With DFT (PBEsol), we obtain for TiAg2In (Fm-3m) a bulk modulus of 120 GPa.
With DFT (PBEsol), we obtain for Ga₄As₃Sb (P3m1, #156) a bulk modulus of 63 GPa.
Calculations on MgGeN2 (R3m) (+2.4% biaxial strain in the (0001) plane) with DFT (PBEsol) yield a bulk modulus of 117 GPa.
Calculations on AlPb₃ (Pm-3m, #221) with DFT (PBEsol) yield a bulk modulus of 48 GPa.
With DFT (PBEsol), we obtain for GaBPSb (P3m1, #156) a bulk modulus of 92 GPa.
Calculations on LaSc₃As₄ (Pm-3m, #221) with PET-OMAD-S (machine-learned potential) yield a bulk modulus of 67 GPa.
With PET-OMAD-S (machine-learned potential), we obtain for CdSnSeTe (P3m1, #156) a bulk modulus of 33 GPa.
With r2SCAN meta-GGA, we obtain for antiperovskite La₃AlN (Pm-3m, #221) a bulk modulus of 69 GPa.
Calculations on In₂PAs (R-3m, #166) with r2SCAN meta-GGA yield a bulk modulus of 78 GPa.
Calculations on defect chalcopyrite zinc indium selenide with PET-OMAD-S (machine-learned potential) yield a bulk modulus of 33 GPa.
Calculations on InGaAlP₃ (Imm2, #44) with PET-OMAD-S (machine-learned potential) yield a bulk modulus of 75 GPa.
Calculations on LiIrAl2 (Fm-3m) with PET-OMAD-S (machine-learned potential) yield a bulk modulus of 131 GPa.
Calculations on thiogallate-type cadmium aluminum selenide with DFT-LDA yield a bulk modulus of 41 GPa. Measurements on it find a bulk modulus of 52.1 GPa (tetragonal, chalcopyrite type, 80 K, Birch-Murnaghan fit).
Calculations on AlB2-type yttrium diboride (P6/mmm, #191) with DFT (PBEsol) yield a bulk modulus of 173 GPa.
With PBE+D3(BJ), we obtain for NaCl-type cadmium(II) sulfide a bulk modulus of 77 GPa. Experimentally, CdS (P63mc) has a bulk modulus of 62 GPa.
Calculations on Ga₂AlPSb₂ (I-4m2, #119) with DFT (PBEsol) yield a bulk modulus of 60 GPa.
Calculations on TiWN (P3m1) with r2SCAN meta-GGA yield a bulk modulus of 276 GPa.
Calculations on rock-salt sodium bromide with DFT-LDA yield a bulk modulus of 27 GPa. Experiment gives it a bulk modulus of 20.3 GPa (piston volume).
With DFT (PBEsol), we obtain for antiperovskite Sc₃InN a bulk modulus of 115 GPa.
With PET-OMAD-S (machine-learned potential), we obtain for Ta₂NbRu₃ (P4/mmm, #123) a bulk modulus of 225 GPa.
With DFT (PBEsol), we obtain for TaNbMoP3 (P-6) a bulk modulus of 216 GPa.
Calculations on CdMgTe2 (R3m) with PET-OMAD-S (machine-learned potential) yield a bulk modulus of 38 GPa.
With DFT-LDA, we obtain for Heusler ScCu₂In (Fm-3m, #225) a bulk modulus of 124 GPa.
Calculations on NbRu₂ (I4/mmm, #139) with PET-MAD-S 1.6 (machine-learned potential) yield a bulk modulus of 234 GPa.
Calculations on TaNb₂C₃ (P-3m1, #164) with r2SCAN meta-GGA yield a bulk modulus of 320 GPa.
Calculations on aluminium nitride (+4.5% biaxial strain parallel to (0001)) with DFT (PBEsol) yield a bulk modulus of 152 GPa. In experiments on unstrained AlN (wurtzite, P63mc), the bulk modulus is 210 GPa (derived from measured elastic constants).
With DFT-LDA, we obtain for fluorite-type strontium dichloride (Fm-3m, #225) a bulk modulus of 44 GPa. Measurements on SrCl2 (Fm-3m) find a bulk modulus of 32.83 GPa (fluorite, 300 K, isothermal, from single-crystal constants, pulse ultrasonic elastic constants).
Calculations on CdCSe3 (R-3c) with DFT (PBEsol) yield a bulk modulus of 46 GPa.
Calculations on GaAl2P2Sb (P3m1) with DFT-LDA yield a bulk modulus of 76 GPa.
With r2SCAN meta-GGA, we obtain for Nb₂Si₂C₃ (I4/mmm, #139) a bulk modulus of 208 GPa.
Calculations on SrPbW2O8 (I-4) with PET-OMAD-S (machine-learned potential) yield a bulk modulus of 70 GPa.
With DFT (PBEsol), we obtain for TaWTiRu (F-43m) a bulk modulus of 248 GPa.